Calculated properties

Formula  Space group  System  Theory  Result  experimental value
YInO<sub>3</sub>  R32, #155  -  AM05  average volume per atom 14 A^3/atom  YInO3 (P63cm): volume = 13.86 Å³/atom (diffraction)
PbZnSSe  P3m1  +1.5% uniaxial strain along [1-100], other dimensions held  MACE-MPA-0+D3(BJ) (machine-learned potential)  E<sub>strain</sub> 0.875 meV atom⁻¹; uniaxial stress σ (positive in tension) 0.731 GPa  -